HSE06 gives YbFeO3 (space group R3c) a calculated bandgap energy of 3.89 eV. Experimentally, YbFeO3 (orthorhombic, Pnma) has an optical gap of 2.1 eV.
r2SCAN gives orthorhombic SZO (space group No. 62) a bulk modulus K of 160 GPa. When SrZrO3 (Pnma) is measured, the bulk modulus is 157 GPa (powder, quoted from McKnight et al. and Knight and Bull).
r2SCAN gives Zn3In2O4 (space group R-3m) an average volume per atom of 14.3 Å³/atom.
r²SCAN+rVV10 gives trigonal MoAu2Pd2Te5 (space group No. 147) an average volume per atom of 23.8 Å³/atom.
r²SCAN+U predicts that orthorhombic MoWO4 (space group No. 26) has an E_form of -1.99 eV/atom.
r²SCAN+rVV10 gives rhombohedral In8Tl3AuCs8 (space group No. 167) a bulk modulus K of 13 GPa.
r2SCAN gives Co9Si (space group Imma) a maximum local magnetic moment of 2.07 Bohr magnetons, a magnetisation μ0M of 1.74 T, a spin polarization ratio at the Fermi energy (absolute value) of 67 % and an energy of the lowest non-ferromagnetic order relative to the ferromagnetic state of 40 meV per magnetic atom.
r²SCAN+rVV10 predicts that tetragonal MnLiAs (space group No. 129) has a calculated density of 4.43 g/cm^3 and a cohesive energy Ec of 3.41 eV/atom. Experiment gives MnLiAs (P4/nmm) a density of 4.02 g/cm³ (LiMnP type, measured density).